La$_4$Ru$_4$AlGa in C2, +2.4% biaxial strain parallel to (100) | HSE06 | computed electronic band gap 0.00 eV
cubic Br6Cs2KY in Fm-3m | HSE06 | computed electronic band gap 5.46 eV
Sn$_5$STe$_4$ in R$\bar{3}$m, 4 GPa | r2SCAN | computed electronic band gap 0.00 eV
Ru3Pt in Imm2, on the lattice of Ru3Ni | HSE03 | computed electronic band gap 0.00 eV
NiAlAsSe in R3m | HSE06 | computed electronic band gap 0.00 eV
Hg$_3$Be$_2$S$_5$ in R3m, uniaxially strained by -3% along [0001] | HSE06 | computed electronic band gap 1.27 eV
LaZnPO in R$\bar{3}$m | HSE06 | computed electronic band gap 1.99 eV [measured: LaZnPO (P4/nmm): band gap = 1.5 eV (approximate)]
TaRuFeIn in F$\bar{4}$3m | HISS | computed electronic band gap 1.53 eV
LiNb$_{13}$O$_{33}$ in C2/m, [100]–[010] shear strain: +0.75% | HSE06 (remark: doubtful: the cells may differ in a second way, such as a distortion that only some of them made, so their differences needn't come from the stated change) | computed electronic band gap 3.32 eV
Ga$_8$TeSe$_4$S$_3$ in P3m1, -1.6% biaxial strain parallel to (0001) | GW (G0W0 from r2SCAN) | computed electronic band gap 1.20 eV
NbMoCu2Al4 in C222 | r2SCAN | computed electronic band gap 0.00 eV
MoMnOsZn in F$\bar{4}$3m | r2SCAN | computed electronic band gap 0.00 eV
Cu$_2$Sn in P6$_3$/mmc | vdW-DF-C09 | computed electronic band gap 0.00 eV
Hf$_3$S$_5$Se in Cm | HSE06+D3 | computed electronic band gap 1.68 eV [measured: Hf3S5Se (alloy, P-3m1): band gap = 1.73 eV (300 K, optical absorption edge)]
Hf4Co in Ibam | BLYP | computed electronic band gap 0.00 eV
CaCrO$_2$ in P4/mmm | r2SCAN-L (remark: not the ground state) | computed electronic band gap 0.00 eV
Ni$_5$Al$_3$ in P3m1, NSP calculation | HSE06 | computed electronic band gap 0.00 eV
Nb15V in Cmmm | TASK | computed electronic band gap 0.00 eV
Mg3BN3 in P4/mmm, +1.5% biaxial strain in the (100) plane, other dimensions held | GW (G0W0 from r2SCAN) | computed electronic band gap 1.73 eV
Cs4Ca4AsPSb2 in Aem2, at 1.5 GPa | PBE0 | computed electronic band gap 3.03 eV
LaPtAuIn$_2$ in P4/nmm | PBEsol | computed electronic band gap 0.00 eV
Sn$_2$Ta$_2$O$_7$ in C2/m, +3% biaxial strain parallel to (001) | HSEsol | computed electronic band gap 2.68 eV
K$_2$TaAlO$_6$ in Fm$\bar{3}$m, -4.5% [001] uniaxial strain, lateral dimensions fixed | HISS | computed electronic band gap 0.00 eV
CsMg$_3$ZnSbAs$_2$ in Pmm2 | sX-LDA | computed electronic band gap 1.07 eV
Y2FeAu in P4/mmm, -1.5% biaxial strain in the (001) plane | HSE06 | computed electronic band gap 0.00 eV
CaNi$_2$As$_2$ in P4/nmm | PBEsol | computed electronic band gap 0.00 eV [measured: CaNi2As2 (I4/mmm): band gap = 0 eV (a metal, no gap)]
sulphur in P3$_2$21, +1.5% [0001] uniaxial strain, lateral dimensions fixed | HSE06+D3 | computed electronic band gap 3.27 eV [measured: unstrained S (Fddd): band gap = 2.65 eV (direct)]
LaSiO in C2/m, on the lattice of GdSiO | HISS | computed electronic band gap 1.03 eV
Li$_2$SnGeSe$_4$ in I$\bar{4}$2m | GW (G0W0 from HSE06) | computed electronic band gap 2.17 eV
SrAl$_2$PbO$_6$ in R32 | PBEsol | computed electronic band gap 0.00 eV
Ca$_3$ZrTi$_2$O$_9$ in P$\bar{3}$m1 | GW (G0W0 from HSE06) | computed electronic band gap 4.44 eV
RhPdIn$_2$ in Fm$\bar{3}$m | r2SCAN-L | computed electronic band gap 0.00 eV